{"compound": "Bi4CoFe4", "space_group": "I4/m, tetragonal", "system": "on the lattice of Fe4CoSb4", "method": "PBEsol", "DOS near EF (about ±0.2 eV) [states/eV per atom]": 1.034, "spin polarization around the Fermi energy [%]": -37.30, "largest single-site spin moment (m_max) [μB]": 2.095}
{"compound": "RhCo3Ru2", "space_group": "Pmm2, orthorhombic", "method": "PBEsol", "DOS near EF (about ±0.2 eV) [states/eV per atom]": 1.438, "largest single-site spin moment (m_max) [μB]": 1.281}
{"compound": "IrMo3V4", "space_group": "P4/mmm, tetragonal", "method": "LDA", "DOS near EF (about ±0.2 eV) [states/eV per atom]": 0.874}
{"compound": "Cu2UP2", "space_group": "P-3m1, trigonal", "system": "+0.75% biaxial strain in the (10-10) plane", "experiment": "unstrained Cu2UP2 (P-3m1): ordered moment = 2 μB (for U)", "method": "PBEsol+SOC", "DOS near EF (about ±0.2 eV) [states/eV per atom]": 0.961, "largest single-site spin moment (m_max) [μB]": 1.685, "magnitude of the largest atomic orbital magnetic moment [μB]": 1.898}
{"compound": "Cd5S2Se3", "space_group": "I4/mmm", "method": "optB88-vdW", "DOS near EF (about ±0.2 eV) [states/eV per atom]": 0.239}
{"compound": "Sc5Rh4Cu", "space_group": "P4/mmm", "method": "LDA", "DOS near EF (about ±0.2 eV) [states/eV per atom]": 0.440}
{"compound": "Cu4Ni5Ir", "space_group": "P4/mmm, tetragonal", "method": "LDA", "DOS near EF (about ±0.2 eV) [states/eV per atom]": 1.368}
{"compound": "RhFeTi4", "space_group": "P4/mmm, tetragonal", "method": "LAK", "DOS near EF (about ±0.2 eV) [states/eV per atom]": 0.700}
{"compound": "GaAlRh2Fe2Ti2", "space_group": "P-4m2, tetragonal", "method": "LDA", "DOS near EF (about ±0.2 eV) [states/eV per atom]": 0.142}
{"compound": "AuCuSc4Hf2", "space_group": "Pmmm, orthorhombic", "system": "+3% shear strain between [010] and [001]", "method": "BEEF-vdW", "DOS near EF (about ±0.2 eV) [states/eV per atom]": 1.100}
{"compound": "Fe2TiScC", "space_group": "P4/mmm, tetragonal", "system": "on the lattice of ScMnFe2C", "method": "r2SCAN", "DOS near EF (about ±0.2 eV) [states/eV per atom]": 0.616, "spin polarization around the Fermi energy [%]": -19.91, "largest single-site spin moment (m_max) [μB]": 2.594}
{"compound": "Au2BaSi", "space_group": "P6_3/mmc, hexagonal", "method": "PBEsol+D3(BJ)", "remark": "doubtful: the average over energy may be far from the value at the Fermi level itself, and can even change the other way", "DOS near EF (about ±0.2 eV) [states/eV per atom]": 0.453}
{"compound": "Ru2NiGeSi2", "space_group": "P4/mmm", "method": "PBEsol", "DOS near EF (about ±0.2 eV) [states/eV per atom]": 0.353, "Hill shear modulus [GPa]": 84.54, "E_Hill [GPa]": 226.5, "c11 [GPa]": 373.8, "c12 [GPa]": 153.4, "c13 [GPa]": 166.8}
{"compound": "In (indium)", "space_group": "P6_3/mmc, hexagonal", "method": "r2SCAN", "DOS near EF (about ±0.2 eV) [states/eV per atom]": 0.398}
{"compound": "Pb4Cu2VZr", "space_group": "P4mm, tetragonal", "method": "BLYP", "DOS near EF (about ±0.2 eV) [states/eV per atom]": 0.854, "spin polarization around the Fermi energy [%]": 43.53, "largest single-site spin moment (m_max) [μB]": 3.012}
{"compound": "MgZr2Mo", "space_group": "P4/mmm", "system": "+0.75% uniaxial strain along [001]", "method": "r2SCAN", "DOS near EF (about ±0.2 eV) [states/eV per atom]": 0.906, "Fermi velocity averaged over the Fermi surface [10⁵ m/s]": 3.290, "energy difference ΔE with respect to the unstrained lattice [meV/atom]": 0.194, "uniaxial tensile stress (negative in compression) [GPa]": 0.370}